First-principles data

With AK13, we obtain for monoclinic ordered Cd0.5Hg0.25Zn0.25Te (Cm) ([001], [010] shear strain component = +3%) a calculated electronic band gap of 1.19 eV.
With DFT-r2SCAN, we obtain for trigonal KMnBiCl6 (P312) (ferromagnetic order) a lattice constant a of 6.848 angstrom, a ρ_calc of 3.138 g/cc and an average nearest-neighbour interatomic distance of 2.631 angstrom.
With DFT-PBEsol, we obtain for cubic Ti3Ru (Fm-3m) (at 10 GPa) an atomic volume of 14.2 Å³/atom.
Calculations on hexagonal Ni3In (P6_3/mmc) (ε_biax = +1.5% in the (0001) plane) with DFT-PBEsol yield a net magnetization of 0.12 μB/atom.
Calculations on MnRu5Si4 (P4/mmm) with PBEsol+DMFT (remark: not the ground state) yield a largest local d moment surviving at long times in the paramagnet of 3.503 Bohr magnetons and a largest unscreened (instantaneous) d-shell local moment of 3.685 Bohr magnetons.
With DFT-PBEsol, we obtain for tetragonal NaAlSe2 (I-42d) (uniaxial strain ε = -1.6% along [110]) an atomic volume of 25.7 Å³/atom. In the lab, unstrained NaAlSe2 (C2/c) shows a volume of 24.88 Å³/atom (diffraction).
With DFT-r2SCAN, we obtain for AuInGeS4 (I-4) (on the lattice of AgInGeS4) a calculated electronic band gap of 1.28 eV.
Calculations on tetragonal VRe7 (P4/mmm) with DFT-HSE06 yield a formation energy from the elements of 0.02 eV per atom.